First-principles data

According to SCAN, SnSi₂C₃ in I4̄m2, no. 119 has a direction-averaged hole mass m_h (harmonic mean) of 0.427 m0.
According to RPBE, RuCoNiSi₆ in I4mm, no. 107 has an electronic density of states near the Fermi level (within about 0.2 eV) of 0.398 states/eV per atom.
According to PET-OMat-S (machine-learned potential), scrutinyite (PbO₂) has an average volume per atom of 14.4 Å³/atom. Measurements on PbO2 (Pbcn) find a volume of 13.49 Å³/atom (diffraction).
According to PBE, Mo3W5N8 in C2/m has a calculated energy gap of 0.00 eV.